First-principles data

Crystal  Symmetry  Case  Theory  Remark  Result  observed
hcp Zn  P6_3/mmc  +1% [0001] uniaxial strain  DFT-PBE  doubtful  energy relative to the unstrained cell 0.400 meV/atom  -
wurtzite GaAs  P6_3mc  -  bond-order (force field)  without LO-TO splitting  top optical phonon 309 cm⁻¹  GaAs (P63mc): highest zone-centre phonon = 267 cm⁻¹ (nanostructure, Raman scattering at room temperature)
trigonal CuVS2  P-3m1  -  DFT-r2SCAN  not the ground state  volume 15.2 Å³ per atom  -
cubic NbN  -  -  DFT-PBEsol  -  bulk modulus 337 GPa  bulk modulus = 292 GPa (single crystal, from measured single-crystal elastic constants)